Simulation summary

Crystal, Symmetry, Case, Method, Remark, Result, observed
La₃Ta₂N₃O₄, "I4̄m2, #119", -2.25% uniaxial strain along [110], DFT (PBEsol), -, DOS near E_F (about ±0.4 eV) 0.255 states/eV per atom; strain energy 4.404 meV atom⁻¹; uniaxial tensile stress (negative in compression) -4.445 GPa, -
ordered Na₂Mo₀.₅W₀.₅O₄, "F4̄3m, #216", +1.2% uniaxial strain along [110], MACE-MPA-0 (machine-learned potential), -, volume per atom 14.2 A^3/atom, -
ordered In₀.₅Al₀.₅P₀.₇₅As₀.₂₅, "Amm2, #38", -, DFT (PBEsol), doubtful, conduction-band effective mass 0.31 m_e, -
NbTi2Si6, C222, -, MACE-MPA-0 (machine-learned potential), -, bulk modulus B_0 191 GPa, -
GaN (gallium(III) nitride), "P6̄m2, #187", -, r2SCAN meta-GGA, -, volume per atom 9.9 A^3/atom, GaN (P63mc): volume 11.52 Å³/atom (diffraction)
HfSiO4, F-43m, -, DFT (PBE), -, volume per atom 23.5 A^3/atom, HfSiO4 (I41/amd): volume 10.73 Å³/atom (diffraction)
Ni₂Ge (dinickel germanide), "P6₃/mmc, #194", at 20 GPa, DFT (PBE), -, ΔV/V_0 -8.651 %, -
ordered NiGe₀.₂₅Si₀.₇₅, "Pm, #6", +2.4% biaxial strain in the (001) plane, DFT (PBEsol), -, volume per atom 12.4 A^3/atom, -
SnSi₂Ge₃, "Cc, #9", -, GFN1-xTB (tight binding), -, volume per atom 24.4 A^3/atom, -
ordered NbSe₁.₅Te₀.₅, "P3m1, #156", -2% biaxial strain in the (0001) plane, PBE+D3(BJ), -, DOS near E_F (about ±0.2 eV) 0.870 states/eV per atom; strain energy 10.42 meV atom⁻¹; direction-averaged in-plane stress σ_ip (positive for tension) -3.854 GPa, -
Ca₂SiN₂Cl₂, "C2/m, #12", at 2 GPa, DFT (PBE), -, volume per atom 19.4 A^3/atom, -
AgAs2, I4/mcm, -, DFT (PBE), without LO-TO splitting, highest optical phonon frequency at Γ 227 cm-1, -
Ta, Im-3m, -, DFT-LDA, -, lattice parameter along the a axis 3.261 Å; density ρ 17.33 g cm⁻³; mean distance to the closest neighbouring atom 2.824 Å, "a = 3.303 Å (bcc, bulk), density 16.4 g/cm³ (298 K)"
Ni₄GeS₈, "F4̄3m, #216", -, PW91, -, DOS near E_F (about ±0.4 eV) 0.646 states/eV per atom, -
YSc₂InN₄, "Pmm2, #25", "+2.4% biaxial strain in the (001) plane, other dimensions held", DFT (PBE), -, mean distance to the closest neighbouring atom 2.314 Å; shortest In–X distance (X in the first shell) 2.385 Å; longest In bond length in the first coordination shell 2.460 Å, -
ErCoGe₃, "Cmmm, #65", -, DFT (PBE), -, formation energy per atom -0.51 eV per atom, -